Calculated properties

Within DFT (PBE), Ta₄NbVC₂N₄ (P3m1) is found to have a ρ of 12.15 g/cm3, an average nearest-neighbor distance ⟨d_NN⟩ of 2.205 angstrom, a lattice parameter along the a axis of 2.961 angstrom, a length of lattice vector c of 17.06 angstrom, a mean Nb–neighbor distance (6 nearest neighbors) of 2.248 angstrom and a mean V–neighbor distance (6 nearest neighbors) of 2.164 angstrom. Within HSE06 hybrid DFT, the (112̄0) surface of wurtzite GaAs (film thickness 4.0 Å) is found to have a calculated minimum direct band gap of 2.476 eV. When bulk GaAs (zincblende, F-43m) is measured, the band gap is 1.42 eV (300 K, spectroscopic ellipsometry). A neutral N vacancy (next to 2 Nb and 3 Ta) in Ta2NbN3 (P3) (36-atom cell, from the pure elements) was studied in DFT (PBEsol), where its energy of formation equals 3.53 eV. Ge2SSe (P21/m) was studied in HSE06@PBE, where its calculated band-gap energy equals 1.42 eV. Measurements on Ge2SSe (alloy, Pnma) find a band gap of 1.38 eV (polarised absorption and photoreflectance).